Computed values

According to AM05, Fe1 La2 Sc1 Se6 (space group #225) has a magnetic moment of 0.09 μB/atom.
According to hybrid DFT (HSE06), Ag1 Co3 Cu2 In2 (space group #160) has a magnetic moment of 0.72 μB/atom.
According to r²SCAN+D3(BJ), VSn2SSe5 (space group P3m1) has a magnetic moment of 0.11 μB/atom.
At the rev-vdW-DF2 level, As1 F6 Ir1 O2 (space group #65) shows a magnetic moment of 0.20 μB/atom.
At the r²SCAN+SOC level, Ba2 Co1 S6 U1 (space group #225) shows a magnetic moment of 0.09 μB/atom.
According to DFT (r2SCAN), Se6 Tl1 U2 (space group #71) (ε_biax = +1.2% in the (001) plane) has a magnetic moment of 0.48 μB/atom.
At the DFT (PBEsol) level, Ba1 Fe1 La1 O4 (space group #107) shows a magnetic moment of 0.49 μB/atom.
According to TM, MnCo2Ge (space group Fm-3m) (+2% biaxial strain in the (111) plane) has a magnetic moment of 1.25 μB/atom. As measured, unstrained MnCo2Ge (L21 Heusler, Fm-3m) has a saturation moment per atom of 1.246 μB (5 K, SQUID magnetometry).
At the PBEsol+SOC level, Co6 Ni1 Ru1 (space group #123) shows a magnetic moment of 1.27 μB/atom.
At the WC level, C15 PuPt₂ shows a magnetic moment of 1.72 μB/atom.
According to HISS, Cu2 Fe1 Pd1 (space group #119) (two-up, one-down spin sequence) has a magnetic moment of 0.30 μB/atom.
According to PBEsol+SOC, full-Heusler FeCo₂Ga (under 3 GPa) has a magnetic moment of 1.24 μB/atom. As measured, FeCo2Ga (Fm-3m) at ambient pressure has a saturation moment per atom of 1.26 μB.
According to PBEsol+SOC, Li1 Ni8 (space group #139) has a magnetic moment of 0.49 μB/atom.
At the TM level, Fe6 Ga2 N1 (space group #123) (ε_biax = +0.8% in the (001) plane) shows a magnetic moment of 1.18 μB/atom.
According to DFT-LDA, Br6 Mn1 Ru1 (space group #12) has a magnetic moment of 0.73 μB/atom.
At the vdW-DF level, Cr1 I6 Mn2 (space group #12) shows a magnetic moment of 1.56 μB/atom.